Simulation summary

SevenNet-0 (machine-learned potential) predicts that Mg4HfTiO8 (P2221) has a bulk modulus B of 139 GPa.
r²SCAN gives Mo3Ni (Pm-3m) (on the lattice of Fe3Ni) (remark: doubtful) a mean density of states in a window of roughly ±0.2 eV centred on E_F of 0.547 states/eV per atom.
SevenNet-0 (machine-learned potential) gives Ag3Cu3Sn2 (Pm) a formation enthalpy of 0.0 eV atom⁻¹.
r2SCAN+rVV10 gives ordered In2S1.5Se1.5 (P2/m) a theoretical energy gap of 0.3 eV.
HSE06@PBE predicts that HgF2 (Fm-3m) has a theoretical direct band gap of 2.969 eV.
PET-MAD-S 1.6 (machine-learned potential) gives In2Mg2O5 (P63/mmc) (-2% biaxial strain in the (11-20) plane) a cell volume per atom of 13 Å³ per atom.
rigid-ion Morse (force field) gives tetragonal O3SrZr (+2.4% biaxial strain in the (001) plane) a strain energy of 15.99 meV/atom and an average in-plane stress (tensile positive) of 7.223 GPa.
MACE-MPA-0 (machine-learned potential) predicts that NSc (Fm-3m) (+1% uniaxial strain along [111]) has a cell volume per atom of 12 Å³ per atom. Experiment gives unstrained NSc (Fm-3m) a volume of 11.46 Å³/atom (diffraction).
MACE-MPA-0 (machine-learned potential) predicts that AuNiSn8 (C222) has a minimum optical phonon frequency ω_min at the Γ point (imaginary modes negative) of 34.12 cm⁻¹.
HSE06@PBE predicts that F4MgSn (Pmn21) (on the lattice of MgGeF4) has a theoretical direct band gap of 4.684 eV.
HSE06@PBE predicts that Ag3HBr2 (P-3m1) has a theoretical energy gap of 1.6 eV.
PBEsol gives ordered Ga0.5In1.5O3 (R3) a formation enthalpy of -1.7 eV atom⁻¹.
LDA predicts that OPb (Pmn21) (+0.75% biaxial strain in the (010) plane) (remark: doubtful) has a cell volume per atom of 18 Å³ per atom. In experiments on unstrained OPb (P4/nmm), the volume is 19.64 Å³/atom (diffraction).
PET-OMat-S (machine-learned potential) predicts that Sn4GeSTe4 (R3m) (+3% biaxial strain in the (11-20) plane) has a cell volume per atom of 32 Å³ per atom.
PBE gives InO3Sc (R32) a formation enthalpy of -2.6 eV atom⁻¹.
r²SCAN predicts that Se3W (P4/ncc) has a conduction-band effective mass of 0.69 mₑ.
rev-vdW-DF2 gives zinc-blende Sn0.5Ge0.5 a formation enthalpy of 0.0 eV atom⁻¹.
LDA gives Cr2Se3 (R-3) a magnetization M of 0.0 μB/atom.
PBEsol gives Bi2GaTl (P4/mmm) (remark: doubtful) a mean magnitude of the group velocity on the Fermi surface of 6.331 10⁵ m/s.
LDA gives GePt2 (P63/mmc) a mean density of states in a window of roughly ±0.2 eV centred on E_F of 0.554 states/eV per atom.
SevenNet-0 (machine-learned potential) predicts that an ultrathin sheet of In3SSe2 has a formation enthalpy of -0.5 eV atom⁻¹.
PBE predicts that LuO6Y3 (R3) (+3.6% biaxial strain in the (0001) plane) has a hole effective mass (harmonic mean over directions) of 1.232 mₑ and an average in-plane stress (tensile positive) of 10.11 GPa.
PBEsol predicts that HfO8Ti2V (P2) has a ρ of 5.324 g/cm^3, an average nearest-neighbor distance of 1.920 angstrom, an a of 5.376 angstrom, a b-axis length of 5.387 angstrom, a lattice parameter c of 5.568 angstrom and a ∠(a, c) of the conventional cell of 118.8 °.
SevenNet-l3i5 (machine-learned potential) gives CoMnNiPd (Pmm2) (+2% biaxial strain in the (010) plane) (remark: doubtful: it relaxed to a cell whose proportions differ from the given one's by over 8%) a strain energy of 2.154 meV/atom and an average in-plane stress (tensile positive) of 1.174 GPa.
PBEsol gives ordered Si0.5Sn0.5 (Imm2) a θ_D^el of 305.6 K.
PBE+D3 predicts that GeSi2N4 (Pm) (-2% biaxial strain in the (100) plane) (remark: doubtful) has a conduction-band effective mass of 0.57 mₑ.
PBEsol0 gives ordered Sn0.5Si0.5C (P3m1) (-1.5% biaxial strain in the (0001) plane) a theoretical energy gap of 3.1 eV.
HSE06@PBE gives ordered Mo0.5W0.5O3 (P4/mmm) (+1.5% biaxial strain in the (001) plane, other dimensions held) a theoretical direct band gap of 1.718 eV.
MACE-MPA-0 (machine-learned potential) gives CrSr2Te6Ti (P-3m1) a formation enthalpy of -0.8 eV atom⁻¹.
PET-OMat-S (machine-learned potential) gives Na3CaYSe4 (P-43m) a G_H of 9.49 GPa, a Young's modulus (Voigt–Reuss–Hill average) of 26.03 GPa, a C11 of 46.83 GPa, a C12 of 27.14 GPa, a C44 of 9.26 GPa and a ν_VRH of 0.371.
r²SCAN gives O6Si2Ti (C2) (+2% biaxial strain in the (100) plane, other dimensions held) (remark: doubtful) a conduction-band effective mass of 5.41 mₑ.
PET-OMat-S (machine-learned potential) gives ordered Ge0.5Si2.5N4 (Pm) (+1% uniaxial strain along [010]) a cell volume per atom of 11 Å³ per atom.